DFT results

Calculations on GaIr₂YCa (Imm2) (+4.5% [001]/[100] shear strain) with PET-MAD-S 1.6 (machine-learned potential) (remark: without LO-TO splitting) yield a highest zone-center phonon of 233 cm-1. With DFT-r2SCAN, we obtain for vacancy-ordered double perovskite Rb2SnCl6 (Fm-3m) (-1% uniaxial strain along [001]) (remark: without LO-TO splitting) a highest zone-center phonon of 309 cm-1. Measurements on Rb2SnCl6 (Fm-3m) find a highest zone-centre phonon of 318 cm⁻¹ (at room temperature, by Raman spectroscopy, on small crystals). With DFT-PBEsol, we obtain for Mg2C3 (C2/m) (+3% biaxial strain in the (100) plane) (remark: without LO-TO splitting) a highest zone-center phonon of 1709 cm-1. Calculations on Ag4Zn2Si2Se3S5 (P1) with DFT-PBEsol (remark: without LO-TO splitting) yield a highest zone-center phonon of 498 cm-1. With DFT-PBEsol, we obtain for Ag₂Ru₄WTa (C2/m) (remark: without LO-TO splitting) a highest zone-center phonon of 256 cm-1. Calculations on InBa₂ (I4/mcm) with PET-MAD-S 1.6 (machine-learned potential) (remark: without LO-TO splitting) yield a highest zone-center phonon of 87 cm-1. Calculations on W₂Sc₃Se (Immm) with DFT-r2SCAN (remark: without LO-TO splitting) yield a highest zone-center phonon of 375 cm-1. With HISS, we obtain for Ta₂ZrC (Cmmm) (remark: without LO-TO splitting) a highest zone-center phonon of 773 cm-1.